r²SCAN run on Cs2U2O6BrCl (Pm) finished: cell volume per atom = 24 Å^3/atom
GGA-PBEsol run on Zr6AlGaP (P-6, No. 174) finished: cell volume per atom = 20 Å^3/atom
LAK run on Mg2Cd2SeTe3 (Pm, No. 6) finished: cell volume per atom = 34 Å^3/atom
GGA-PBEsol run on Ru2Si (Pnma, No. 62) finished: cell volume per atom = 13 Å^3/atom
r²SCAN run on copper(II) carbodiimide (Cmcm, No. 63) finished: cell volume per atom = 11 Å^3/atom; vs lab value: volume 10.86 Å³/atom (diffraction)
HSE run on V8MoW3Ni4 (I4/mmm, No. 139) finished: cell volume per atom = 13 Å^3/atom
r²SCAN+D3(BJ) run on Hf2ZrTiPt4S16 (C2/m) finished: cell volume per atom = 20 Å^3/atom
r²SCAN run on Cd4HgS4Se (Cm, No. 8) finished: cell volume per atom = 26 Å^3/atom
r²SCAN run on Rb2NaCrF6 (Fm-3m, No. 225) finished: cell volume per atom = 15 Å^3/atom; vs lab value: volume 14.91 Å³/atom (diffraction)
r²SCAN+SOC run on Zr6RuInSi (P-6, No. 174) finished: cell volume per atom = 21 Å^3/atom
MEAM (force field) run on CrMn3Ni2 (Amm2) finished: cell volume per atom = 12 Å^3/atom
r²SCAN run on IrCo2Ag (R-3m, No. 166) finished: cell volume per atom = 13 Å^3/atom